zircon-type neodymium phosphate; the Hubbard-I limit (on PBEsol, with multiplets scaled to measurement); valency of the f-element ion within the Hubbard-I approximation 3; VB → f electron transfer energy in the Hubbard-I limit 5.6 eV
NdThP3Se (P21/m, #11); the Hubbard-I limit (on PBEsol, with multiplets scaled to measurement); valency of the f-element ion within the Hubbard-I approximation 3; VB → f electron transfer energy in the Hubbard-I limit 2.9 eV
GdSI (Pmmn, #59); the Hubbard-I limit (on PBEsol, with multiplets scaled to measurement); valency of the f-element ion within the Hubbard-I approximation 3; VB → f electron transfer energy in the Hubbard-I limit 6.1 eV
Sm4N2Se3 (C2/m, #12); the Hubbard-I limit (on PBEsol, with multiplets scaled to measurement); valency of the f-element ion within the Hubbard-I approximation 3; VB → f electron transfer energy in the Hubbard-I limit 2.9 eV
PuAl4 (Imma); the Hubbard-I limit (on PBEsol, with multiplets scaled as the lanthanides' are); valency of the f-element ion within the Hubbard-I approximation 3; VB → f electron transfer energy in the Hubbard-I limit 2.4 eV
EuPd3 (Pm-3m, #221); the Hubbard-I limit (on PBEsol, with multiplets scaled to measurement); valency of the f-element ion within the Hubbard-I approximation 3; VB → f electron transfer energy in the Hubbard-I limit 0.8 eV
Sr3EuRhO6 (R-3c, #167); the Hubbard-I limit (on PBEsol, with multiplets scaled to measurement); valency of the f-element ion within the Hubbard-I approximation 3; VB → f electron transfer energy in the Hubbard-I limit 1.9 eV
CeNiSn (Pnma); the Hubbard-I limit (on PBEsol, with multiplets scaled to measurement); valency of the f-element ion within the Hubbard-I approximation 3; VB → f electron transfer energy in the Hubbard-I limit 3.8 eV
EuMg2N2 (P-3m1); the Hubbard-I limit (on PBEsol, with multiplets scaled to measurement); valency of the f-element ion within the Hubbard-I approximation 2
PaTe3 (P21/m, #11); the Hubbard-I limit (on PBEsol, with multiplets scaled as the lanthanides' are); valency of the f-element ion within the Hubbard-I approximation 4; VB → f electron transfer energy in the Hubbard-I limit 2.1 eV
PuNiSi3 (I4mm); the Hubbard-I limit (on PBEsol, with multiplets scaled as the lanthanides' are); valency of the f-element ion within the Hubbard-I approximation 3; VB → f electron transfer energy in the Hubbard-I limit 2.1 eV